HSE06 predicts that CCl2F2 [#43] has a calculated band gap of 7.27 eV.
r2SCAN+DMFT at 600 K with a fixed double counting predicts that Mn2RuSi [#216] has a magnetic ions' share of the states at the poorer edge of the gap by DMFT, taken as 0 if there is no gap or a wide band sets it of 0.00 %.
r2SCAN+rVV10 gives O4Sn2Ti [#55] (spin-restricted) a volume of 15.1 Å³ per atom.
r²SCAN predicts that BiZr8 [#139] (remark: the crystal is unstable) has an energy given off on taking up H2 of 2.10 eV per molecule.
r2SCAN+rVV10 predicts that the (11-1) surface plane of AgI4In [#13] has a surface energy of 0.17 J/m².
r²SCAN predicts that the (10-11) surface of Mg14GaAl [P-6m2] has a surface energy of 0.70 J/m².
r²SCAN predicts that Mg2O8Te3 [#15] has a volume of 14.6 Å³ per atom.
HSE06 gives AlGa3Sb4 [#215] a calculated least direct gap of 1.09 eV.
r²SCAN gives ScIr2B2 [I4/mmm] a formation energy of -0.77 eV per atom.
r2SCAN+rVV10 predicts that O9Si3Y2 [#193] has a magnetic moment of 0.00 μB per atom.
HSE06 predicts that alpha-MgO4S has a calculated band gap of 7.79 eV.
r²SCAN predicts that Cu5Mn [#12] has a gain of a non-collinear order over the lowest collinear one of 0.0 meV per magnetic atom, a gain of a non-collinear order with the crystal held of 0.0 meV per magnetic atom, a gain of a non-coplanar order over the lowest flat or collinear one of 0.0 meV per magnetic atom, a gain of the lowest order found, collinear or not, over the try's own of 0.0 meV per magnetic atom, a net moment per magnetic atom with spins free to turn of 4.12 μB and a magnetisation with spins free to turn of 0.67 T.
r2SCAN+U predicts that K2Ni3F8 [P21/c] has a shear modulus of 21 GPa and a Young's modulus of 56 GPa.
r²SCAN gives the (116) surface plane of ZnZr2 [#139] a surface energy of 1.79 J/m².
r²SCAN predicts that the (311) surface plane of Ga2O4Zn spinel (remark: may be polar) has a surface energy of 1.56 J/m².
Experiment gives Sr2Si (Pnma) a formation enthalpy of -119.1 kJ/mol, or -0.4115 eV/atom (powder, 298 K, Knudsen effusion mass spectrometry and weight loss). HSE06 predicts that orthorhombic Sr2Si [Pnma] has a formation energy of -0.40 eV per atom.
r²SCAN gives K6MnTe4 [#186] a largest atomic moment of 4.41 μB, a magnetisation of 0.00 T and a lead of parallel spins over the best other order of -1 meV per magnetic atom.
r²SCAN gives the (210) surface of Co3CuN [Pm-3m] a surface energy of 1.98 J/m².
r²SCAN predicts that Cs2S3Ti [#63] has a bulk modulus of 27 GPa.
r2SCAN+U gives columbite CuNb2O6 a bulk modulus of 142 GPa.
r²SCAN gives the (010) surface plane of B4Ba2Ir5 [#69] a work function of 2.27 eV.
r²SCAN predicts that Al2MgN4Si [#121] has a shear modulus of 120 GPa and a Young's modulus of 301 GPa.
r²SCAN predicts that the (001) surface plane of CdMg [#51] has a work function of 3.95 eV.
r²SCAN predicts that the (112) surface plane of Ge2Li4N6Sr3 [#12] has a surface energy of 0.84 J/m².
PBEsol gives the (21-30) surface plane of HfN6Zr5 [#193] a surface energy of 2.43 J/m².
r²SCAN gives the (11-20) surface plane of CuGaMn [#194] a surface energy of 1.51 J/m².
r²SCAN predicts that Fe7Mn6 [#166] has a volume of 12.8 Å³ per atom.
r2SCAN+U gives HoFeO3 [Pnma] a shear modulus of 93 GPa and a Young's modulus of 240 GPa.
r²SCAN gives CuMg4 [#87] a formation energy of -0.01 eV per atom.
r2SCAN+rVV10 predicts that the (10-1) surface of Th2OsSn [P21/m] has a work function of 3.03 eV.
r2SCAN+U gives GdNaO6Ti2 [#31] a shear modulus of 91 GPa and a Young's modulus of 232 GPa.
In experiments on MgGeP2 (sphalerite, F-43m), the band gap is 2.0 eV. an optimally tuned hybrid with spin-orbit coupling gives MgGeP2 [I-42d] a calculated band gap of 2.24 eV.